Computed values

[SevenNet-0 (machine-learned potential)] fct CoPt: lowest optical-branch frequency at the BZ center (negative for an imaginary mode) = 118.2 cm⁻¹
[PBE] rock-salt SrS: volume = 28.0 Å^3/atom [lab value: volume 27.14 Å³/atom (diffraction)]
[PBEsol] Ti2Mo2CN (space group #44), (100)-plane biaxial strain: +0.8%: a-axis lattice constant = 4.161 Å, b-axis length = 4.235 Å, unit cell dimension c = 8.434 Å, density = 7.010 g/cc, average nearest-neighbour interatomic distance = 2.037 Å, distance from nitrogen to the closest atom in its first coordination shell = 1.995 Å
[r2SCAN] anhydrite II (CaSO4), (001)-plane biaxial strain: -2.4%: volume = 12.1 Å^3/atom [lab value: unstrained CaSO4 (Cmcm): volume 12.73 Å³/atom (diffraction)]
[PBEsol] ZrSeTe, nanosheet (remark: doubtful): ionisation energy = 5.58 eV
[PBE] MgHg2N2 (space group #140) (remark: without LO-TO splitting): top zone-centre optical mode = 602 cm⁻¹
[MEAM (force field)] Li4Mg (space group #12), (001)-plane biaxial strain: -1.5%: volume = 20.8 Å^3/atom
[HSE06] antifluorite K2Se: calculated direct band gap = 2.989 eV
[PBE] In3Na5O4 (space group Cmmm): N(E) within ~0.4 eV of EF = 0.290 states/eV per atom
[SevenNet-0 (machine-learned potential)] ZrNCl, nanosheet: lowest optical-branch frequency at the BZ center (negative for an imaginary mode) = 99.85 cm⁻¹
[PET-OMat-S (machine-learned potential)] Nb7MoN8 (space group #25), (010)-plane biaxial strain: +1.6%: ΔE vs. the undeformed cell = 10.75 meV atom⁻¹, mean in-plane stress σ∥ (positive = tensile) = 9.805 GPa
[PBE] LiF2, nanosheet: calculated VBM–CBM gap = 0.00 eV